Simulation summary

Task: estimate the PET-OMat-S (machine-learned potential) result for Cs3RbCl4 (space group Cmmm).
Answer: formation energy -2.06 eV/atom

Q: What does PBE+U give for BaSr2Mn2O5 (space group Immm)?
A: The formation energy is -2.50 eV/atom.

Task: estimate the DFT-PBEsol result for TaVO5 (space group I4mm).
Answer: formation energy -2.43 eV/atom

Task: estimate the SevenNet-l3i5+D3(BJ) (machine-learned potential) result for monoclinic lithium beryllium nitride (LiBeN) (space group P21/c).
Answer: formation energy -1.00 eV/atom

Task: estimate the DFT-PBEsol result for ZrTe2 (space group Fd-3m).
Answer: formation energy -0.85 eV/atom
Experimentally, ZrTe2 (P-3m1) has a formation enthalpy of -294.1 kJ/mol, or -1.016 eV/atom (powder, 298.15 K, fluorine combustion calorimetry).

Task: estimate the PET-MAD-S 1.6 (machine-learned potential) result for hexagonal hafnium molybdenum nitride (HfMo5N6) (space group P-6m2).
Answer: formation energy -0.54 eV/atom

Task: estimate the MACE-MPA-0 (machine-learned potential) result for TiO2 (space group P3221).
Answer: formation energy -3.18 eV/atom
Experiment gives TiO2 (orthorhombic) a formation enthalpy of -912 kJ/mol (293 K).

Task: estimate the SevenNet-l3i5+D3(BJ) (machine-learned potential) result for wurtzite GaN (space group P63mc).
Answer: formation energy -0.61 eV/atom
Experiment gives it a formation enthalpy of -37.7 kcal/mol, or -0.817 eV/atom (standard heat of formation extracted from N2 equilibrium pressure curve, equilibrium N2 pressure).

Task: estimate the r²SCAN+rVV10 result for trigonal Se2SnTe2Ti (space group P3m1) (remark: doubtful: it includes the strain energy of another functional's geometry).
Answer: formation energy -0.47 eV/atom

Task: estimate the DFT-PBE result for BaZrSb6 (space group C2/m).
Answer: formation energy -0.34 eV/atom

Task: estimate the DFT-PBE result for tetragonal Ba-Mn-Au compound BaMnAu2 (space group P4/mmm) (remark: doubtful: it includes the strain energy of another functional's geometry).
Answer: formation energy -0.19 eV/atom

Task: estimate the DFT-PBE result for hexagonal Hf-Tc-Fe compound Hf2TcFe3 (space group P63/mmc).
Answer: formation energy -0.34 eV/atom